Computed values

| Crystal | Symmetry | experiment | Functional | V/N [Å³ per atom] |
|---|---|---|---|---|
| SrCa₃Cd₄P₆ | Cm | - | HSE06 | 22.9 |
| NaAlSnPbO₆ | R3 | - | PBEsol | 11.8 |
| Ba2InTe4 | P21/m | - | r²SCAN+SOC | 38.9 |
| Co₄PdNi | Amm2 | - | r²SCAN | 11.4 |
| Rb₅Cl₄I | C2/m | - | HSE06 | 39.7 |
| Fe₂Co₂Al₇ | C2/m | - | PBEsol | 12.9 |
| NaSO₄ | P1̄ | volume = 12.66 Å³/atom (150 K, diffraction) | PBEsol | 13.0 |
| Na₃Ba₃SbBi₂ | P6̄2m | - | WC | 35.7 |
| Zn5SeTe4 | Cm | - | Stillinger-Weber (force field) | 27.2 |
| Ag₉Cu | P4/mmm | - | MACE-MPA-0 (machine-learned potential) | 17.4 |
| In₆Ga₃BP₄As₆ | C2 | - | MACE-MPA-0 (machine-learned potential) | 24.9 |
| HfZrPd12In2 | I4/mmm | - | PET-OMat-S (machine-learned potential) | 16.3 |